We ran LDA on C$_4$H$_{12}$F$_4$O$_2$Se$_2$Pb$_2$ (space group P-1, triclinic) (at 4.5 gigapascals) and found that its calculated band gap is 3.56 eV. We ran HSE on Zr$_3$TaGa$_2$ (space group P-3m1, trigonal) and found that its calculated band gap is 0.00 eV. Measurements on In6S7 (P21/m) find a band gap of 0.75 eV (intrinsic dark conductivity). We ran HSE on In$_6$S$_7$ (space group P2$_1$/m, monoclinic) and found that its calculated band gap is 0.83 eV. When C$_8$H$_{10}$ (space group P2$_1$/c, monoclinic) (at 4 gigapascals) is calculated with OFR2, the calculated band gap is 3.96 eV. We ran HISS on Mo$_2$ReSnS$_8$ (space group Amm2, orthorhombic) and found that its calculated band gap is 0.00 eV. We ran HSE on CsRbLi$_2$Br$_4$ (space group Imm2, orthorhombic) ([100]–[010] shear strain: +3.6%) and found that its calculated band gap is 5.31 eV. We ran MGGAC on Rb$_4$WO$_5$ (space group I4, tetragonal) (at the lattice parameters of Cs$_4$WO$_5$) and found that its calculated band gap is 2.95 eV. We ran GGA-PBEsol on ScSbS (space group P4/nmm, tetragonal) ([001] axis strained by +4.5%, remaining dimensions unchanged) and found that its calculated band gap is 0.00 eV. We ran HSE on Sc2FeSn4Ge2 (space group I4/mmm) and found that its calculated band gap is 0.00 eV. When IrNiCu$_2$ (space group C2/m, monoclinic) (+2% isotropic strain within the (100) plane) is calculated with HSE, the calculated band gap is 0.00 eV. In the lab, Pd0.5Co0.5 (alloy) at ambient pressure shows a band gap of 0 eV (metallic, no gap). We ran GGA-PBEsol on CoPd (space group R-3m) (at 3 GPa) and found that its calculated band gap is 0.00 eV. When Hf$_2$Mn$_3$Ga (space group R-3m, rhombohedral) is calculated with r2SCAN-L, the calculated band gap is 0.00 eV.